When Be2SiO4 (beryllium orthosilicate) (No. 121) is calculated with DD-r²SCANH, the theoretical VBM–CBM gap is 10.4 eV. As measured, Be2SiO4 (R-3) has a band gap of 8.5 eV (single crystal, 300 K, estimate from VUV reflection and luminescence excitation spectra).
We ran HSE on Li2GeSiO2N2 (No. 31) and found that its theoretical VBM–CBM gap is 2.9 eV.
We ran r²SCAN on Y3Ni2Be2Si4 (Immm) and found that its theoretical VBM–CBM gap is 0.0 eV.
When FeCo4Ni3 (No. 166) is calculated with r²SCAN, the theoretical VBM–CBM gap is 0.0 eV.
We ran an optimally tuned hybrid with spin-orbit coupling on Ag4MoO4 (I-4) and found that its theoretical VBM–CBM gap is 0.6 eV.
When CdZnO2 (No. 156) is calculated with r²SCAN, the theoretical VBM–CBM gap is 0.3 eV.
We ran HSEsol on La2YTa2NbO12 (C2/c) and found that its theoretical VBM–CBM gap is 5.3 eV.
We ran HSE on ternary skutterudite Co2Sn3Se3 and found that its theoretical VBM–CBM gap is 0.9 eV.
We ran r²SCAN on Cu8GeTeS5 (No. 31) and found that its theoretical VBM–CBM gap is 0.8 eV.
When cubic rhenium(VI) oxide is calculated with r²SCAN, the theoretical VBM–CBM gap is 0.0 eV. When it is measured, the band gap is 0 eV (metallic, no gap).
When GeClF (No. 62) is calculated with HSE, the theoretical VBM–CBM gap is 4.3 eV.
When Mg2SeS (R-3m) is calculated with HSE, the theoretical VBM–CBM gap is 2.9 eV.